| crystal | symmetry | theory | cell volume per atom [Å3/atom] | observed |
|---|---|---|---|---|
| Ba2LuAlSe5 | P-1 | r2SCAN+rVV10 | 29 | - |
| RbTlNiCl6 | P312 | r2SCAN+U+rVV10 | 29 | - |
| Co5Ga4Al | P4/mmm | r2SCAN | 12 | - |
| Nb2Cr4Zn3C3 | C2/c | r2SCAN | 12 | - |
| Ba4Bi3NiO12 | Im-3m | r2SCAN+U | 15 | - |
| LaSnSe | I4/mmm | r2SCAN+rVV10 | 28 | - |
| LiRh2Si2 | P4/mbm | r2SCAN | 13 | - |
| NaTlCa2O4 | Imma | r2SCAN | 13 | - |
| Sc3NbSn2C2 | P3m1 | r2SCAN | 17 | - |
| Rb2Mn3Se4 | Ibam | r2SCAN+rVV10 | 27 | - |
| Ca2Pt6Sb | C2/m | r2SCAN | 19 | - |
| Ca2PdN | Cmcm | r2SCAN | 19 | - |
| NiPtAu2Sn6 | P21/c | r2SCAN | 22 | - |
| CuSeO3 | P-1 | r2SCAN | 14 | volume 13.20 Å³/atom (diffraction) |
| PmY2In3Te6 | C2/m | r2SCAN+rVV10 | 34 | - |
| K8Sb2Po | Immm | r2SCAN+rVV10 | 40 | - |
| Y5Ag4Ga | P4/mmm | r2SCAN | 24 | - |
| ScPSe3S | P-1 | r2SCAN+rVV10 | 25 | - |
| Lu6Co2Ga | Immm | r2SCAN | 22 | - |
| ScCu2Zn | Fm-3m | r2SCAN | 14 | - |
| La2InGe2 | P4/mbm | r2SCAN | 27 | - |
| V6WAl2 | P-31m | r2SCAN | 14 | - |
| Sr2MgPt3Ga4 | P-4m2 | r2SCAN | 20 | - |
| Fr3NdSb2O6 | P-3m1 | r2SCAN | 24 | - |
| Hf3Mn2Si4 | C2/m | r2SCAN | 16 | - |
| HgCdSe2 | P-4m2 | r2SCAN+rVV10 | 29 | - |
| Sc6IrZn3 | P21/m | r2SCAN | 19 | - |
| La2CuGa7 | P-4m2 | r2SCAN | 20 | - |
| Na2AuGa3 | Cm | r2SCAN | 20 | - |
| Pu2TcAu | P4/mmm | r2SCAN | 21 | - |
| Sr2LaF8 | Immm | r2SCAN | 14 | - |
| CsAmNb2O7 | Pmc21 | r2SCAN | 15 | - |